{"formula": "Na3LiC2O6", "sg": "Cm", "xc": "RPBE+D3", "remark": "doubtful: it includes the strain energy of another functional's geometry", "formation energy [eV/atom]": -1.74}
{"formula": "ordered Cs0.25Rb0.75H", "sg": "Pm-3m", "xc": "PBEsol", "density [g/cm³]": 2.976, "mean distance to the nearest neighbour [Å]": 3.016, "lattice constant a [Å]": 6.032, "mean distance from Rb to its 6 nearest neighbours [Å]": 3.016, "mean distance from Cs to its 6 nearest neighbours [Å]": 3.016}
{"formula": "SnSiTe", "sg": "P4/nmm", "case": "point defect Br_{Te}, 1 out of 8", "xc": "rVV10", "density of states within about 0.4 eV of the Fermi level [states/eV per atom]": 0.458}
{"formula": "HfZrGe2O8", "sg": "P422", "xc": "MACE-MPA-0 (machine-learned potential)", "volume [Å³/atom]": 10.6}
{"formula": "ordered Zr0.25Ti0.75O2", "sg": "C222", "xc": "PBEsol", "calculated widest gap near the Fermi level [eV]": 2.174, "calculated gap between filled and empty levels [eV]": 2.174}
{"formula": "niobium iron cobalt silicide NbFeCoSi", "sg": "F-43m", "xc": "MACE-MPA-0 (machine-learned potential)", "bulk modulus [GPa]": 287}
{"formula": "hexagonal Eu2O3", "xc": "PBE", "density of states within about 0.2 eV of the Fermi level [states/eV per atom]": 1.569, "spin polarisation near the Fermi level [%]": 100, "largest spin moment on one atom [μB]": 6.053}
{"formula": "ordered Bi2Te0.5S2.5", "case": "free-standing 2D crystal", "xc": "PBEsol", "electron affinity [eV]": 5.40}
{"formula": "willemite-II Si3N4", "case": "point defect O_{N}, 1 out of 16", "xc": "PBEsol", "lattice constant a [Å]": 6.474, "mean distance from the doped site to its 3 nearest neighbours [Å]": 1.820, "change in volume per atom [%]": 0.778}
{"formula": "GeSi2O6", "sg": "C2", "xc": "PBE", "volume [Å³/atom]": 13.6}
{"formula": "ordered Si1.5Ge0.5C (100)", "sg": "I-4m2", "case": "9.8 Å thick", "xc": "PBE", "remark": "doubtful: it includes the strain energy of another functional's geometry", "surface energy [J/m2]": 0.97}
{"formula": "calcite-type InBO3", "sg": "R-3c", "case": "point defect V_{In}^0, 40 atoms per supercell", "xc": "LDA", "net spin moment of the cell [μB]": 3, "largest spin moment on one atom [μB]": 0.246}
{"formula": "copper hafnium phosphide Cu2HfP2", "sg": "P-3m1", "xc": "LDA", "density of states within about 0.2 eV of the Fermi level [states/eV per atom]": 0.130}
{"formula": "HfGa2-type TiAl2", "xc": "PBE", "density of states within about 0.4 eV of the Fermi level [states/eV per atom]": 0.464}
{"formula": "cesium silver yttrium chloride Cs2AgYCl6", "sg": "I4/mmm", "case": "point defect Se_{Cl}, 1 out of 18", "xc": "PBEsol", "lattice constant a [Å]": 7.450, "lattice constant c [Å]": 10.71, "mean distance from the doped site to its 2 nearest neighbours [Å]": 2.639, "change in volume per atom [%]": 0.800}
{"formula": "SrCaPBr (110)", "sg": "P4/mmm", "case": "9.2 Å thick", "xc": "PBEsol", "ionization energy [eV]": 3.33}
{"formula": "ordered Sn0.2Ge0.1Si0.7", "sg": "Imm2", "case": "point defect Ge_{Si}^0 (site 4 of 7), 30-atom cell, μ_i = μ_i(pure element)", "xc": "PBEsol", "formation energy [eV]": -0.01}
{"formula": "Sn7ZnO8", "sg": "Cm", "case": "sheet, 1 layer", "xc": "HSE06@PBE", "calculated band gap [eV]": 3.55}
{"formula": "hafnium telluride HfTe2", "sg": "Fd-3m", "case": "(001) slab, 11.3 Å thick", "xc": "PBEsol", "work function [eV]": 5.00}
{"formula": "rock-salt LuBi", "sg": "Fm-3m", "case": "(001) surface, 12.4 Å film", "xc": "PBE", "work function [eV]": 4.04}
{"formula": "niobium tungsten vanadium oxide Nb2WVO8", "sg": "Cmm2", "xc": "HSE03", "remark": "not the ground state", "calculated band gap [eV]": 0.00}
{"formula": "Pd", "case": "slab cut parallel to the (001) plane, around 14 Å in thickness", "xc": "revPBE", "work function [eV]": 4.92}
{"formula": "zirconium oxide ZrO2", "sg": "Pca21", "case": "(100) slab, 13.1 Å thick", "xc": "r2SCAN", "ionization energy [eV]": 7.55}
{"formula": "hexagonal GaTe", "sg": "P63/mmc", "case": "sheet, 3 layers", "observed": "GaTe (P63/mmc): smallest direct gap = 1.45 eV (film, optical transmission)", "xc": "rev-vdW-DF2", "calculated smallest direct gap [eV]": 0.928}
{"formula": "Pt2Rh", "sg": "P-3m1", "case": "(0001) surface, 20.4 Å film", "xc": "WC", "work function [eV]": 5.60}
{"formula": "MnP-type PdSi (010)", "sg": "Pnma", "case": "6.9 Å thick", "xc": "PBEsol", "surface energy [J/m2]": 1.61}
{"formula": "WHfS4", "sg": "P-6m2", "case": "P substituting for S (next to 3 Hf), 6.25% P", "xc": "r²SCAN+D3(BJ)", "remark": "doubtful", "density of states within about 0.4 eV of the Fermi level [states/eV per atom]": 0.175}
{"formula": "ordered W0.5Mo0.5C (10-10)", "sg": "P-3m1", "case": "10.1 Å thick", "xc": "MACE-MPA-0 (machine-learned potential)", "surface energy [J/m2]": 2.79}
{"formula": "rhombohedral graphite (C)", "sg": "R-3m", "case": "free-standing 2D crystal, layer count 2", "xc": "rev-vdW-DF2", "cleavage energy [J/m2]": 0.38}
{"formula": "β-Ge3N4 (0001)", "case": "4.6 Å thick", "xc": "HSE06@PBE", "electron affinity [eV]": 5.36}
{"formula": "Al8AsPSb6", "sg": "Amm2", "xc": "PET-OMAD-S+D3(BJ) (machine-learned potential)", "longitudinal speed of sound in a polycrystal [km/s]": 4.887, "transverse speed of sound in a polycrystal [km/s]": 2.668, "elastic Debye temperature [K]": 298.3}
{"formula": "Al3P2As (100)", "sg": "Imm2", "case": "3.9 Å thick", "xc": "HSE06@PBE", "calculated band gap [eV]": 3.00}